Simulation summary

Ga2CuAgSe4 [I-4], under an applied pressure of 6 GPa | r2SCAN | volume per atom 21.6 Å^3/atom
Pb2ZnSnSe4 [P2/m] | MACE-MPA-0 (machine-learned potential) | volume per atom 26.6 Å^3/atom
MgCd2HgSeTe3 [Cm] | r2SCAN | volume per atom 33.3 Å^3/atom
AgAuCl6 [P312] | r2SCAN | volume per atom 23.7 Å^3/atom
SnPt8Ge [C2/m] | HSE03 | volume per atom 16.9 Å^3/atom
SrIn2O4 [P21/m] | PBEsol | volume per atom 14.6 Å^3/atom [experimental value: SrIn2O4 (Pnma): volume = 13.10 Å³/atom (diffraction)]
CSi5 [P3m1] | GFN1-xTB (tight binding) | volume per atom 18.3 Å^3/atom
Zr3GeO8 [C2/m] | r2SCAN | volume per atom 11.9 Å^3/atom [experimental value: Zr3GeO8 (I-42m): volume = 10.91 Å³/atom (diffraction)]
HfGeO4 [I4_1/amd] | LDA | volume per atom 11.4 Å^3/atom [experimental value: HfGeO4 (I41/a): volume = 10.34 Å³/atom (diffraction)]
MgB2GeO6 [R-3] | LDA | volume per atom 8.5 Å^3/atom
GaAgSrCa [F-43m] | LDA | volume per atom 24.9 Å^3/atom
PtIr2Cr3Zr6 [Cmmm] | PET-OMat-S (machine-learned potential) | volume per atom 17.6 Å^3/atom
SiO2 [R32], at 10 GPa | HSE06 | volume per atom 13.7 Å^3/atom [experimental value: SiO2 (P3221) at ambient pressure: volume = 12.56 Å³/atom (298 K, diffraction)]
ZnSc2O [R3m] | MACE-MPA-0 (machine-learned potential) | volume per atom 15.6 Å^3/atom
InGa2P2Bi [Cm] | PET-OMAD-S (machine-learned potential) | volume per atom 25.0 Å^3/atom
VW2B4 [Immm] | HSEsol | volume per atom 9.1 Å^3/atom